Computed values

Calculations on Pb2TiSnO6 [I4mm] with HSE06 hybrid DFT yield a theoretical VBM–CBM gap of 3.59 eV. With HSEsol, we obtain for an ultrathin sheet of ordered Sn0.5Ge0.5Te a theoretical VBM–CBM gap of 1.16 eV. With HSE06 hybrid DFT, we obtain for NaCuTiN2 [P-4m2] a theoretical VBM–CBM gap of 2.07 eV. Calculations on PbSb2O6-type NiSb2O6 with HSE03 yield a theoretical VBM–CBM gap of 2.85 eV. Experiment gives NiSb2O6 (tetragonal trirutile, P42/mnm) a band gap of 3.2 eV (powder, nanostructure, UV-vis absorption). Calculations on an ultrathin sheet of CuCl2 (uniaxial ΔL/L_0 = +1.5% along the in-plane direction orthogonal to a shortest lattice vector) with PBEsol+U (remark: doubtful: it relaxed to a cell whose proportions differ from the given one's by over 8%) yield a theoretical VBM–CBM gap of 0.99 eV. Calculations on Ti4CoAlN2 [P-6m2] with DFT (PBEsol) yield a theoretical VBM–CBM gap of 0.00 eV. Calculations on MnTe2 [P63/mmc] with revPBE yield a theoretical VBM–CBM gap of 0.00 eV. Calculations on cubic Li2S (+1% (001) biaxial strain) with GW (G₀W₀@PBE) yield a theoretical VBM–CBM gap of 4.94 eV. Calculations on ordered Ge0.25Si0.75O2 [C2] with HSE06 hybrid DFT yield a theoretical VBM–CBM gap of 6.94 eV. With revPBE, we obtain for ZrO2 [P42/nmc] a theoretical VBM–CBM gap of 4.05 eV. Measurements on it find a band gap of 5.8 eV (tetragonal). Calculations on ordered In1.5Sc1.5BN4 [P3m1] (lattice fixed to that of In3Ga3B2N8) with DFT (PBE) yield a theoretical VBM–CBM gap of 0.80 eV. With HSE06 hybrid DFT, we obtain for AlBNAs [P-6m2] (on the lattice of AlBNP) a theoretical VBM–CBM gap of 0.85 eV. With DFT-LDA, we obtain for an ultrathin sheet of GeS (uniaxially strained in-plane by +2.4%, normal to a shortest lattice vector, remaining dimensions unchanged) a theoretical VBM–CBM gap of 1.36 eV. With mBJ, we obtain for ordered Hf0.25Zr0.25Ti0.5Se2 [Pm] a theoretical VBM–CBM gap of 0.71 eV. With DFT-LDA, we obtain for SbTaAs2Cl2 [P3m1] (P = 2 GPa) a theoretical VBM–CBM gap of 0.00 eV. With r²SCANh, we obtain for Sr3SiSe [P3m1] a theoretical VBM–CBM gap of 1.28 eV.